Within HSE06 hybrid DFT, TiSn3S3Se5 [Pm] (remark: doubtful: so small a gap may close between the k-points) is found to have a calculated bandgap of 0.04 eV.
Al2O3 [R-3] was studied in DFT (PBEsol) (remark: without LO-TO splitting), where its highest optical phonon frequency at Γ equals 727 1/cm. When Al2O3 (corundum, R-3c) is measured, the highest zone-centre phonon is 751 cm⁻¹ (ceramic, Raman backscattering).
Within r²SCAN+D3(BJ)-ATM+SOC, InGaN2 [I-42d] (remark: doubtful: it includes the strain energy of another functional's geometry) is found to have a relative energy vs. the R-3m polymorph of -337.1 meV per atom.
Pt8In2Te [P4/mmm] (-3% biaxial strain in the (001) plane) was studied in MACE-MPA-0 (machine-learned potential), where its energy relative to the unstrained structure equals 16.87 meV per atom and its mean in-plane normal stress in the tension-positive convention equals -5.597 GPa.